When V3GaN (Cmcm) is calculated with PBEsol, the bulk modulus is 204 GPa.

When La3Pd2Al9 (Immm) is calculated with r²SCAN, the bulk modulus is 80 GPa.

When Hf5N2 (R-3m) is calculated with r²SCAN, the bulk modulus is 169 GPa.

We ran r²SCAN on AlY$_{2}$Ge$_{3}$ (Pnma) and found that its bulk modulus is 78 GPa.

When NiLaSi$_{2}$ (Cmcm) is calculated with r²SCAN, the bulk modulus is 115 GPa.

When NiSrTeO$_{6}$ (P312) is calculated with r²SCAN+rVV10, the bulk modulus is 116 GPa.

When ZnSc$_{6}$Te$_{2}$ (P$\bar{6}$2m) is calculated with r²SCAN, the bulk modulus is 74 GPa.

When Sc$_{2}$ZnS$_{4}$ thiospinel is calculated with r²SCAN, the bulk modulus is 82 GPa.

We ran r²SCAN+rVV10 on CrTa$_{2}$ (I4/mmm) and found that its bulk modulus is 215 GPa.

When Hf4InC3 (P63/mmc) is calculated with r²SCAN, the bulk modulus is 174 GPa.

When RuNiLaSrO$_{6}$ (Pc) is calculated with r²SCAN, the bulk modulus is 162 GPa.

When C54-titanium disilicide is calculated with PBEsol, the bulk modulus is 153 GPa. In experiments on it, the bulk modulus is 148.9 GPa (single crystal, Hill average of Nakamura's measured elastic constants).

We ran r²SCAN on TcMo$_{7}$ (P4/mmm) and found that its bulk modulus is 277 GPa.

When MnNa$_{2}$O$_{3}$ (C2/m) is calculated with r²SCAN+rVV10, the bulk modulus is 120 GPa.

We ran r²SCAN on B1 yttrium bismuthide and found that its bulk modulus is 58 GPa.

When Nb$_{5}$TiC$_{5}$ (Cm) is calculated with r²SCAN, the bulk modulus is 246 GPa.

When V$_{16}$Bi$_{3}$O$_{32}$ (P1) is calculated with r²SCAN+U, the bulk modulus is 151 GPa.

When Al$_{2}$Zn$_{3}$Te$_{6}$ (C2) is calculated with r²SCAN+rVV10, the bulk modulus is 42 GPa.

We ran r²SCAN on SnGa$_{2}$Ta$_{5}$ (Fmmm) and found that its bulk modulus is 190 GPa.

We ran r²SCAN+U on CaCuV2O7 (P21/c) and found that its bulk modulus is 29 GPa.

We ran r²SCAN+U on V$_{2}$In$_{2}$O$_{7}$ (Fd$\bar{3}$m) and found that its bulk modulus is 216 GPa.

We ran PBEsol on Sc4Mg3Zn (P4/mmm) and found that its bulk modulus is 57 GPa.

When FeCuO$_{3}$ (C2/m) is calculated with r²SCAN+U, the bulk modulus is 158 GPa.

We ran r²SCAN on RbHfTe2 (R-3m) (no spin) and found that its bulk modulus is 38 GPa.

When In$_{4}$NiLa (Cmcm) is calculated with r²SCAN+rVV10, the bulk modulus is 76 GPa.

When Ir$_{3}$Fe (Pm$\bar{3}$m) is calculated with r²SCAN, the bulk modulus is 306 GPa.

When ditungsten trinitride (Cm) is calculated with r²SCAN, the bulk modulus is 287 GPa.

When zinc tetracyanoborate (P$\bar{3}$m1) is calculated with r²SCAN+rVV10, the bulk modulus is 22 GPa.

When Y$_{2}$Te$_{5}$ (Cmcm) is calculated with r²SCAN+D4, the bulk modulus is 47 GPa.

We ran r²SCAN+rVV10 on SmCsSe$_{4}$ (P4/nbm) and found that its bulk modulus is 39 GPa.

We ran r²SCAN on SnMg$_{3}$O (Pm$\bar{3}$m) and found that its bulk modulus is 79 GPa.

We ran r²SCAN on PdTa (P4/nmm) and found that its bulk modulus is 221 GPa.